Simulation summary

C19H10ClNO4 (Cc, #9) / r2SCAN + spin-orbit coupling / r2SCAN Eg w/ SOC 1.34 eV
Nb2FeNiSn2 (I-42d, #122) / r2SCAN + spin-orbit coupling / r2SCAN Eg w/ SOC 0.53 eV
maricite-type AgMgVO4 / r2SCAN + spin-orbit coupling / r2SCAN Eg w/ SOC 2.59 eV
HgCd2Cl6 (C2/m, #12) / r2SCAN + spin-orbit coupling / r2SCAN Eg w/ SOC 2.93 eV
LiScGe2O6 (P2_1/c, #14) / r2SCAN + spin-orbit coupling / r2SCAN Eg w/ SOC 4.53 eV
yttrium oxide fluoride (YOF) (Pnma, #62) / r2SCAN + spin-orbit coupling / r2SCAN Eg w/ SOC 6.01 eV; vs lab value: YOF (R-3m): band gap 7.2 eV (powder)
K2SnF6·H2O (Fddd, #70) / r2SCAN + spin-orbit coupling / r2SCAN Eg w/ SOC 5.19 eV
C9H17NO6 (P2_1, #4) / r2SCAN + spin-orbit coupling / r2SCAN Eg w/ SOC 5.19 eV